At the r2SCAN level, a Lu2O5Zr(201) slab [P-1] shows a surface energy of 1.2 J/m².

At the strained cells' levels (r2SCAN, without spin-orbit coupling) level, YVNi2Sn2 [R3m] shows a holes' deformation potential of 1.9 eV.

At the r2SCAN+rVV10 level, a Pd2Se3(010) slab [Pbcn] shows a surface energy of 0.8 J/m².

At the optB86b-vdW level, MoNb3S8 [Pm] shows a formation energy of -1.1 eV per atom.

At the HSE06 level, Ca2OSc2Sn2 [I4/mmm] shows a free path beyond which half of the heat is carried at 300 K by the Boltzmann equation in HSE06 of 24.3 nm and a share of the heat-carrying phonons' scattering that is by four-phonon collisions at 300 K by the Boltzmann equation in HSE06 of 13.7 %.

In experiments on Cd5ZnO6 (alloy, Fm-3m), the optical gap is 2.88 eV (film, optical absorption). At the r2SCAN level, Cd5ZnO6 [C2/m] shows a theoretical band gap of 0.2 eV.

According to r2SCAN, AsCu3Se4 [I-42m] has a phonon-limited resistivity at 300 K along the best direction in r2SCAN, with any correction for spin-orbit coupling of 65.98 μΩ cm.

According to r2SCAN, Mg2Mn6CN [P4/mmm] has a net magnetic moment of 1.5 μB per atom.

According to r2SCAN, a NbPd7(112) slab [I4/mmm] has a work function of 4.7 eV.

At the r2SCAN level, N4ScTi3 [Pm-3m] shows a logarithmic mean energy of the phonons that couple in r2SCAN of 32.9 meV, a London penetration depth without defects in r2SCAN of 37 nm, a coherence length without defects in r2SCAN of 74 nm, a spread of the superconducting gap over the Fermi surface in r2SCAN of 66 % and a product of λ and the phonons' mean square energy in r2SCAN of 1109 meV².

At the HSE06 level, NbO4Rb3 [Pnma] shows a theoretical band gap of 5.1 eV.

At the HSE06 level, CdClO3V [Pnma] shows a net magnetic moment of 0.0 μB per atom.

According to PBEsol, the (310) surface of Hf4TiN4 [I4/m] has a work function of 2.8 eV.

According to r2SCAN+rVV10, harmonic, Nb5Se2 [I4/mmm] has a lowest phonon among the waves that double the cell (negative if imaginary) by r2SCAN of -23 cm⁻¹, a highest phonon at Γ without the LO shift by r2SCAN of 236 cm⁻¹, a lowest optical phonon at Γ (negative if imaginary) by r2SCAN of 11 cm⁻¹, a top of the phonon spectrum by r2SCAN of 253 cm⁻¹ and a frequency of the most imaginary phonon by r2SCAN with dispersion forces (negative, or 0 if there is none) of -23 cm⁻¹.

At the HSE06 level, Gd6O12W [R-3] shows a theoretical least direct gap of 4.46 eV.

According to HSE06, CaMnO2 [R-3m] has a theoretical band gap of 4.0 eV.

At the HSE06 level, GeSi3 [P-4m2] shows a net magnetic moment of 0.0 μB per atom.

According to r2SCAN, a HgTi(110) slab [P4/mmm] has a surface energy of 1.4 J/m².

According to r2SCAN, Hf2CoAl3 [P63/mmc] has a shear modulus of 105 GPa and a Young's modulus of 252 GPa.

At the r2SCAN+rVV10 level, Cu3VTe2S2 [Cmm2] shows a volume of 22 Å³ per atom.

At the r2SCAN+DMFT at 600 K with a fixed double counting level, CoHfSi [Pnma] (remark: with mostly assumed scattering) shows a paramagnet's electronic thermal conductivity at 600 K by DMFT of 12.3 W/(m K).

At the r2SCAN level, the (121) surface of LaNi5Ge2 [Immm] (no spin) shows a work function of 4.0 eV.

According to r2SCAN+rVV10, CuAu-type BiNa has a volume of 28 Å³ per atom.

According to Boltzmann equation in PET-MAD, on a structure that the potential relaxed and DFT didn't, NaPN2 [I-42d] (temperature: 300) has a mean lattice thermal conductivity at 300 K by the Boltzmann equation in a learned potential of 14.69 W/(m K), a lattice thermal conductivity in its best direction at 300 K by the Boltzmann equation in a learned potential of 16.39 W/(m K), a lattice thermal conductivity in its worst direction at 300 K by the Boltzmann equation in a learned potential of 11.30 W/(m K), a ratio of the best direction's lattice thermal conductivity to the worst's at 300 K by the Boltzmann equation in a learned potential of 1.45, a mean lattice thermal conductivity with one isotope of each element at 300 K by the Boltzmann equation in a learned potential of 14.70 W/(m K) and a mean width of the phonons, as a share of their frequency, at 300 K by the Boltzmann equation in a learned potential of 1.45 %.

According to r2SCAN, HgMgTe2 [I-42d] has a density of 5.76 g/cm³, an energy above competing phases of 14 meV/atom and a cohesive energy of 2.29 eV/atom.

According to r2SCAN, Hf4N3 [R-3m] has a net magnetic moment of 0.0 μB per atom.

Measurements on Cu2GeTe4Zn (I-42m) find a thermal conductivity of 3.8 W/(m K) (295 K, less the electrons' part, room-temperature lattice conductivity). According to r2SCAN+rVV10, Cu2GeTe4Zn [I-42m] (temperature: 300) (remark: without scattering by electrons) has a lattice thermal conductivity in its best direction at 300 K by the Boltzmann equation in r2SCAN of 11.31 W/(m K), a mean lattice thermal conductivity with one isotope of each element at 300 K by the Boltzmann equation in r2SCAN of 11.07 W/(m K), a lattice thermal conductivity along a at 300 K by the Boltzmann equation in r2SCAN of 11.31 W/(m K), a lattice thermal conductivity along b at 300 K by the Boltzmann equation in r2SCAN of 11.31 W/(m K) and a lattice thermal conductivity along c at 300 K by the Boltzmann equation in r2SCAN of 9.75 W/(m K).

According to r2SCAN+rVV10, BaTe8Zr4 [R-3m] has a net magnetic moment of 0.0 μB per atom.

According to r2SCAN, LaPd2Ga [Pnma] has a volume of 20 Å³ per atom.

At the r2SCANh level, AlCuGeSe4 [I-4] shows an electronic permittivity of 7.30, a lowest optical vibration at Γ of 76 cm⁻¹ and a highest vibration at Γ, with the longitudinal shift of 382 cm⁻¹.

At the r2SCAN+rVV10 level, Ba4SnSb [I41/amd] shows a density of 4.62 g/cm³, an energy above competing phases of 37 meV/atom, a cohesive energy of 3.45 eV/atom and a states at Fermi level of 0.32 per eV per atom.

According to r2SCAN, SiSnZr [C2/c] has a volume of 20 Å³ per atom.